Simulation summary

## HgAsNI₂ [Amm2], at 6 gigapascals
HSE06@PBE results
computed minimum vertical band gap: 1.621 eV

## InGaSe2 [I222]
GGA-PBE results
unit cell dimension a: 6.618 Å
b: 7.994 Å
cell length c: 8.083 Å
ρ: 5.320 g/cm^3
mean nearest-neighbour (NN) spacing: 2.699 Å
min. In–1NN distance: 2.640 Å

## TiHfRu2N2 [P4mm]
PET-OMat-S (machine-learned potential) results
formation energy from the elements: 0.02 eV per atom

## W2Hf2S5Se3 [P3m1], on the lattice of W2Mo2S5Se3
PBE+D3(BJ) results
mean nearest-neighbour (NN) spacing: 2.489 Å
⟨d⟩ from the Hf site to its 6 NNs: 2.581 Å

## YPt2InP [P4/nmm], at 10 GPa
GGA-PBE results
mean density of states in a window of roughly ±0.2 eV centred on EF: 0.542 states/eV per atom

## MgZnSc₄O₈ (magnesium zinc scandium oxide) [F4̄3m]
rigid-ion Morse (force field) results
atomic volume: 11.9 Å3/atom

## Cd5STe4 [R3m], +1.6% uniaxial strain along [11-20]
PET-OMat-S (machine-learned potential) results
atomic volume: 34.4 Å3/atom

## huntite-type DyFe₃B₄O₁₂ [R32]
PBE+U results
atomic volume: 10.2 Å3/atom

## zinc blende SiGe [F4̄3m]
r²SCAN+rVV10 results
computed energy band gap: 0.73 eV
measured: Si0.5Ge0.5 (alloy, amorphous): optical gap = 1.45 eV (film, hydrogenated a-Si,Ge:H, about 50 at.% Ge, glow discharge, Tauc plot)

## Rb₅PH₂ [P4/mmm]
PBEsol+D3(BJ) results
remark: doubtful: it includes the strain energy of another functional's geometry
formation energy from the elements: -0.15 eV per atom

## Sn₂Si₇C [P1], (001) plane strained biaxially by -2.4%
r²SCAN results
longest Si–neighbour distance in the first coordination sphere: 2.562 Å
out-of-plane strain ε⊥ for the (001) orientation: 1.243 %

## PbGeSi10 [Cm]
PET-OMat-S (machine-learned potential) results
compression modulus: 75 GPa

## HgSnSTe [P4/mmm], at 1.5 gigapascals
GGA-PBE results
atomic volume: 26.5 Å3/atom

## W3S5Te, sheet
r²SCAN results
remark: doubtful
IP: 5.23 eV

## CuGaSSe [Pmm2]
r²SCAN results
formation energy from the elements: -0.63 eV per atom

## Mg3CdF8 [Pmmm], on the lattice of Mg3ZnF8
GGA-PBEsol results
lowest ω_opt(Γ) (< 0 if imaginary): -109.5 cm-1

## TiGe3O8 [Immm], on the lattice of TiSi3O8
GGA-PBE results
mean nearest-neighbour (NN) spacing: 1.833 Å
⟨d⟩ from the Ge site to its 6 NNs: 1.838 Å

## W2Se3S, sheet, +1% uniaxial strain along a shortest lattice vector
WC results
IP: 5.42 eV

## titanium monoxide [Fm3̄m]
GGA-PBEsol results
atomic volume: 9.5 Å3/atom
measured: volume = 9.89 Å³/atom (diffraction)

## LaB6 [Pm-3m]
PET-OMat-S (machine-learned potential) results
lowest ω_opt(Γ) (< 0 if imaginary): 171.3 cm-1

## MgCo6Si4Ge2 [P3m1], +2% biaxial strain in the (0001) plane, other dimensions held
SevenNet-l3i5 (machine-learned potential) results
ΔE vs. the undeformed cell: 11.03 meV/atom
mean in-plane normal stress in the tension-positive convention: 6.777 GPa

## YSc₂InN₄ (yttrium scandium indium nitride) [P2/m]
r²SCAN results
Debye temperature from elastic wave velocities: 668.9 K

## NaAgO2 [C2/m]
GGA-PBEsol results
unit cell dimension a: 6.462 Å
b: 2.976 Å
cell length c: 6.223 Å
ρ: 5.203 g/cm^3
mean nearest-neighbour (NN) spacing: 2.098 Å
β (conventional cell): 119.7 deg

## intermetallic NiPt [P6̄m2]
GGA-PBE results
remark: doubtful
Fermi-surface average of vF: 2.413 10⁵ m/s

## Ge₃Si₃N₈ [Cc], (001) plane strained biaxially by +2%
GLLB-SC results
effective mass of electrons: 0.36 m₀

## AlVSe₄ (aluminum vanadium selenide), two-dimensional structure, in-plane εxx = εyy = +0.75%
GGA-PBE results
E_vac − EF: 5.55 eV

## Cs2ClBr [P4/mmm], +3% biaxial strain in the (001) plane
GGA-PBEsol results
hole effective mass (harmonic mean over directions): 1.046 m₀
ΔE vs. the undeformed cell: 7.274 meV/atom
mean in-plane normal stress in the tension-positive convention: 1.046 GPa

## TiZrO4 [P-4m2]
MACE-MPA-0 (machine-learned potential) results
atomic volume: 11.1 Å3/atom

## intermetallic Mg₅In [P6̄2m], (0001) plane strained biaxially by +1.6%
GGA-PBE results
mean in-plane normal stress in the tension-positive convention: 1.006 GPa

## intermetallic Ni₃Ag₂Cu₃Pd₄ [P3m1]
GGA-PBEsol results
remark: doubtful
mean density of states in a window of roughly ±0.4 eV centred on EF: 0.886 states/eV per atom
spin polarization around the Fermi energy: -53.91 %

## K₂NaCl₃ (potassium sodium chloride) [P3̄m1], ordered P3̄m1 structure with 17% unlike-atom pairs
SevenNet-l3i5 (machine-learned potential) results
formation energy from the elements: -1.94 eV per atom

## GeSi₃ [P4̄m2], (100) plane strained biaxially by +1.5%
GGA-PBEsol results
remark: without LO-TO splitting
ω_max(Γ): 478 cm-1
measured: Si0.75Ge0.25 (diamond-type random alloy, Fd-3m): highest zone-centre phonon = 502 cm⁻¹ (film, 300 K, Raman scattering)